Computed values

When Rh2CdHg3 intermetallic in Cmmm, No. 65 (+3% [010] uniaxial strain) is calculated with SCAN, the D(E) averaged from about 0.2 eV below to about 0.2 eV above EF is 0.384 states/eV per atom.

When CaLaPdZn2 intermetallic in Imm2, No. 44 is calculated with HSEsol, the lowest ω_opt(Γ) (< 0 if imaginary) is 73.13 cm⁻¹.

When Ac4N2Se3 in C2/m is calculated with DFT-r2SCAN (remark: doubtful: this method may have relaxed the cell to another structure than the given one), the mean atomic volume is 29.7 Å3/atom.

When AlN in R3m (+0.8% uniaxial strain along [0001]) is calculated with MEAM (force field), the energy difference ΔE with respect to the unstrained lattice is 0.535 meV/atom and the σ (uniaxial, tension positive) is 2.056 GPa.

We ran DFT (LDA) on indium aluminum selenide (In3AlSe6) in R3, No. 146 and found that its D(E) averaged from about 0.2 eV below to about 0.2 eV above EF is 0.126 states/eV per atom.

We ran DFT-PBEsol on strontium tantalum niobium fluoride (Sr2TaNbF14) in Pm, No. 6 (biaxially strained by +1.5% in the (001) plane) and found that its lowest ω_opt(Γ) (< 0 if imaginary) is 55.59 cm⁻¹, its ε∞ (isotropic average) is 2.534 and its polarization-averaged long-wavelength refractive index is 1.592.

We ran PET-OMAD-S (machine-learned potential) on magnesium zinc oxide (MgZn2O3) in P3m1, No. 156 and found that its bulk modulus B is 134 GPa.

When scandium calcium tin oxide (Sc2CaSnO6) in R3, No. 146 is calculated with DFT-HSE06, the calculated direct band gap is 5.443 eV.

When lithium tantalum bismuth oxide (Li2TaBiO6) in R3, No. 146 is calculated with MACE-MPA-0 (machine-learned potential), the stiffness matrix element C44 is 83.80 GPa, the νH is 0.218, the longitudinal wave velocity of the polycrystalline aggregate is 5.287 km s⁻¹, the aggregate shear-wave velocity VS is 3.173 km s⁻¹ and the θD from elastic constants is 461.5 K.

When cadmium mercury zinc selenide (CdHgZn2Se4) in P-42m, No. 111 (at the lattice parameters of CdHgZn2S4) is calculated with CAM-B3LYP, the calculated direct band gap is 4.170 eV.

When InAl3P3Sb in Pmm2, No. 25 (biaxially strained by -3% in the (001) plane) is calculated with DFT-PBEsol, the lowest ω_opt(Γ) (< 0 if imaginary) is 57.02 cm⁻¹.

We ran DFT-r2SCAN on strontium titanium fluoride (SrTiF6) in R-3m, No. 166 (biaxially strained by -2.25% in the (0001) plane) and found that its mean atomic volume is 12.5 Å3/atom.

When barium tin lead oxide (Ba2SnPbO6) in C2/m, No. 12 is calculated with HSEsol, the calculated band gap is 1.56 eV.

We ran DFT-r2SCAN on cubic Li3Sb ([110], [001] shear strain component = +3.6%) and found that its energy difference ΔE with respect to the unstrained lattice is 3.583 meV/atom and its τ is 1.819 GPa.

We ran DFT-HSE06 on chalcopyrite CuGaTe2 in I-42d (+1.5% uniaxial strain along [001]) and found that its calculated band gap is 1.30 eV. When unstrained CuGaTe2 (chalcopyrite, I-42d) is measured, the band gap is 1.23 eV.

We ran HLE16 on Na3HF2 in Immm, No. 71 and found that its ε∞ (isotropic average) is 1.832 and its polarization-averaged long-wavelength refractive index is 1.354.

We ran DFT-HSE06 on chalcopyrite AgGaS2 in I-42d, No. 122 (+1.2% [110] uniaxial strain) and found that its mean atomic volume is 21.8 Å3/atom. Experiment gives unstrained AgGaS2 (I-42d) a volume of 21.30 Å³/atom (diffraction).

When Nb5Mo3 intermetallic in Cmmm, No. 65 is calculated with DFT-PBEsol, the bulk resistivity at room temperature is 6.7 μΩ-cm.

When titanium niobium nitride (Ti2Nb4N3) in Cm, No. 8 is calculated with PET-OMAD-S (machine-learned potential), the bulk modulus B is 217 GPa.

We ran optB88-vdW on Rb3Bi3Te2SSe3 in Cm, No. 8 (at the lattice parameters of K3Bi3Te2SSe3) and found that its calculated band gap is 1.05 eV.

When zirconium gallium carbide (Zr2GaC) in R3m, No. 160 is calculated with BLYP, the formation energy is -0.76 eV atom⁻¹.

When hafnium sulfide (HfS) in P63/mmc, No. 194 is calculated with SCAN+rVV10, the calculated band gap is 0.00 eV.

When barium lanthanum tantalum oxide (Ba2LaTaO6) in C2/m, No. 12 is calculated with r²SCAN+D3(BJ), the low-frequency dielectric constant is 36.2. Experiment gives Ba(La0.5Ta0.5)O3 (alloy) a static permittivity of 37 (ceramic, microwave).

When WMo2Ru2 intermetallic in Fmm2, No. 42 is calculated with AM05, the D(E) averaged from about 0.4 eV below to about 0.4 eV above EF is 0.957 states/eV per atom.